Simulation summary

2H-gallium(III) antimonide(101̄0) slab, 14.9 Å film; PBEsol+D3(BJ); electron affinity (EA) 3.89 eV; vs experiment: GaSb (cubic, F-43m): electron affinity = 4.06 eV (300 K)
rutile HfO2 (P42/mnm), (001) surface, 8.0 Å film; WC; electron affinity (EA) 1.96 eV; vs experiment: HfO2 (phase not stated): electron affinity = 2.5 eV
ordered Ga₀.₂Al₀.₈P(100) slab (Imm2, orthorhombic), 7.8 Å film; PBEsol+D3(BJ); electron affinity (EA) 4.32 eV
InSbTe₃, freestanding sheet; GGA-PBE; electron affinity (EA) 5.01 eV
demicheleite-(I) (bismuth sulfide iodide), (010) slab, 4.2 Å film; HSE06@PBE; electron affinity (EA) 3.88 eV; vs experiment: BiSI (Pnma): electron affinity = 4.3 eV (film, nanostructure, UPS ionisation energy minus optical gap)
InSb3Se3TeS2, sheet; LAK (remark: doubtful); electron affinity (EA) 4.41 eV
BiMnSbTe₄ (R3m, rhombohedral), freestanding sheet, 1 layer; DFT-LDA; electron affinity (EA) 4.15 eV
cuprite dicopper oxide(111) slab, 5.0 Å film; HSE; electron affinity (EA) 4.10 eV; vs experiment: Cu2O (cuprite, Pn-3m): electron affinity = 3.1 eV (300 K, approximate)
alpha-caesium perrhenate(001) slab, 14.7 Å film; r²SCAN; electron affinity (EA) 3.17 eV
corundum-type In2O3 (R-3c), (0001) surface, 9.7 Å film; DFT-LDA; electron affinity (EA) 5.64 eV; vs experiment: In2O3 (Ia-3): electron affinity = 4.45 eV
zinc-blende cadmium(II) selenide(110) slab (F4̄3m, cubic), 8.8 Å film; DFT-LDA; electron affinity (EA) 4.70 eV; vs experiment: CdSe (P63mc): electron affinity = 4.95 eV (approximate value)
ordered Cd₀.₅Hg₀.₅Te(112̄0) slab (P3m1, trigonal), 9.4 Å film; PW91; electron affinity (EA) 3.99 eV
indium(III) nitride(101̄0) slab, 15.5 Å film; optB88-vdW; electron affinity (EA) 5.06 eV; vs experiment: InN (P63mc): electron affinity = 5.8 eV (approximate value)
rock-salt lithium hydride(110) slab, 7.0 Å film; rSCAN; electron affinity (EA) 1.02 eV
ordered AlP₀.₂As₀.₈(100) slab (I4̄m2, tetragonal), 6.0 Å film; GGA-PBEsol; electron affinity (EA) 5.18 eV
B6C3SeS2, neutral Se-on-S antisite in a sheet, 36-atom cell; vdW-DF2 (remark: doubtful); electron affinity (EA) 3.39 eV
CdBr2, neutral Cd vacancy in a sheet, 36-atom cell; GGA-PBE; electron affinity (EA) 7.28 eV
ilmenite sodium metaantimonate(112̄0) slab, 10.7 Å film; HSE; electron affinity (EA) 4.44 eV
InScYN₃(110) slab (I4mm, tetragonal), 9.4 Å film; GGA-PBE; electron affinity (EA) 2.79 eV
ordered InAs₀.₇₅Sb₀.₂₅(112̄0) slab (P3m1, trigonal), 11.1 Å film; GGA-PBE; electron affinity (EA) 4.23 eV
ordered Mg₀.₂Cd₀.₈Se₀.₄Te₀.₆(100) slab (I4̄m2, tetragonal), 6.7 Å film; r²SCAN; electron affinity (EA) 3.67 eV
ordered GeTe₀.₇₅Se₀.₂₅, freestanding sheet; GGA-PBE; electron affinity (EA) 3.39 eV
NaNCO(112̄0) slab (R3m, rhombohedral), 3.5 Å film; r²SCAN+rVV10; electron affinity (EA) 1.32 eV
CdSnO3 (C2/m), (001) surface, 7.0 Å film; LAK; electron affinity (EA) 6.26 eV